NOBr3 [P2_1/m]; r2SCAN+D4; total magnetic moment per atom 0.00 μ_B/atom
Ba2Mn2Bi2O [P63/mmc]; r2SCAN+rVV10; total magnetic moment per atom 0.00 μ_B/atom
FeCa2F6 [P-3m1]; PBEsol+U+V (U and V by linear response); maximum atomic moment m_max within PBEsol+U+V 3.53 μ_B
Al3CuNi2Hf3 [P-62m]; DFT (r2SCAN); calculated bandgap 0.00 eV
AlFeSc2Si [Pmc2_1]; DFT (r2SCAN); max. atomic moment 2.16 μ_B; magnetisation μ0M 0.18 T; absolute value of the spin polarization at EF 14 %; FM stabilisation energy against the most favourable competing order 14 meV per magnetic atom
CoBa2SbO6 [C2/c]; PBE+U; total magnetic moment per atom 0.00 μ_B/atom
BiNaO2 [Fdd2]; r2SCAN+rVV10; crystallographic density Dx 7.29 g/cc; crystal binding energy relative to isolated atoms 3.83 eV/atom
PdFeLiF6 [P4_2nm]; DFT (r2SCAN); volume per atom 11.9 Å³/atom
Fe3CaO6 [C2/m]; r2SCAN+U; calculated bandgap 0.85 eV
FeNiRbF6 [Pmmm]; r2SCAN linear response, Monte Carlo; T_N (linear response) 329 K
WBaO4 [I-42m]; DFT (r2SCAN); crystallographic density Dx 5.68 g/cc; formation energy ΔEcp relative to the most competing phases 80 meV per atom; crystal binding energy relative to isolated atoms 6.36 eV/atom [experimental value: WBaO4 (tetragonal, I41/a): density = 6.4 g/cm³]
Bi2Ni [Pmma]; r2SCAN+rVV10; crystallographic density Dx 11.11 g/cc; formation energy ΔEcp relative to the most competing phases 60 meV per atom; crystal binding energy relative to isolated atoms 3.28 eV/atom; density of states at the Fermi level 0.58 per eV per atom
Cs4AgHgO4 [Cmmm]; DFT (r2SCAN); crystallographic density Dx 5.43 g/cc; formation energy ΔEcp relative to the most competing phases 49 meV per atom; crystal binding energy relative to isolated atoms 2.76 eV/atom; density of states at the Fermi level 0.34 per eV per atom
CuRu2O6 [P42/mnm]; DFT (r2SCAN); max. atomic moment 0.75 μ_B; magnetisation μ0M 0.00 T; absolute value of the spin polarization at EF 0.0 %; FM stabilisation energy against the most favourable competing order -23 meV per magnetic atom
AcLiTeF2 [P-3m1]; hybrid DFT (HSE06); calculated Eg (direct) 3.52 eV; crystallographic density Dx 6.46 g/cc; formation energy ΔEcp relative to the most competing phases 33 meV per atom
PbLi4O4 [C2/c]; DFT (r2SCAN); crystallographic density Dx 5.37 g/cc; crystal binding energy relative to isolated atoms 3.94 eV/atom [experimental value: PbLi4O4 (orthorhombic, Cmcm): density = 4.98 g/cm³]
IrAsTe [P213]; DFT (r2SCAN); volume per atom 19.9 Å³/atom
CrGaO3 [R3c]; r2SCAN+rVV10; formation energy from the elements -2.30 eV/atom
Th2LaO4N [Cm]; DFT (r2SCAN); crystallographic density Dx 8.27 g/cc; formation energy ΔEcp relative to the most competing phases 74 meV per atom; crystal binding energy relative to isolated atoms 7.43 eV/atom
Zn2Sr3As4 [C2/m]; r2SCAN+rVV10; crystallographic density Dx 5.21 g/cc; formation energy ΔEcp relative to the most competing phases -1 meV per atom; crystal binding energy relative to isolated atoms 3.42 eV/atom; density of states at the Fermi level 0.10 per eV per atom
GaLiO2 [Pna2_1]; r2SCANh; calculated bandgap 4.90 eV [experimental value: band gap = 5.6 eV (orthorhombic)]
MnAgO4 [Cmcm]; DD-r2SCANH with spin-orbit coupling; energy by which the lowest direct gap exceeds the band gap with the DD-r2SCANH functional 0.00 eV
BeCa2F6 [C2/c]; DFT (PBE); formation energy from the elements -3.68 eV/atom
MnLaSiF [P4/nmm]; DFT (r2SCAN); formation energy from the elements -1.92 eV/atom
K2LiAlP2 [Ibam]; DFT (r2SCAN); total magnetic moment per atom 0.00 μ_B/atom
CuMnVO4 [Cmcm]; r2SCAN+U; volume per atom 11.6 Å³/atom [experimental value: volume = 11.67 Å³/atom (293 K, diffraction)]
phenakite-type Be2GeO4; DFT (r2SCAN); crystallographic density Dx 3.89 g/cc; formation energy ΔEcp relative to the most competing phases -14 meV per atom; crystal binding energy relative to isolated atoms 5.76 eV/atom [experimental value: density = 3.868 g/cm³ (R-3)]
SiB2O5 [C2]; DFT (PBE); crystallographic density Dx 1.16 g/cc; formation energy ΔEcp relative to the most competing phases 7 meV per atom; crystal binding energy relative to isolated atoms 6.60 eV/atom
cubic sodium tungsten bronze (WNaO3), temperature: 1200; PET-MAD corrected by r2SCAN, by classical dynamics at 300 K; linear thermal expansion coefficient at room temperature from molecular dynamics with a DFT-corrected potential 12.2 ×10⁻⁶ K⁻¹
MoI3 [P-62m]; r2SCAN+rVV10; formation energy from the elements -0.37 eV/atom [experimental value: MoI3 (phase not stated): formation enthalpy = -113 kJ/mol]
CuLuCaTe3 [R3m]; DFT (r2SCAN); volume per atom 29.0 Å³/atom
Li3PS4 [I-42m]; hybrid DFT (HSE06); calculated Eg (direct) 4.03 eV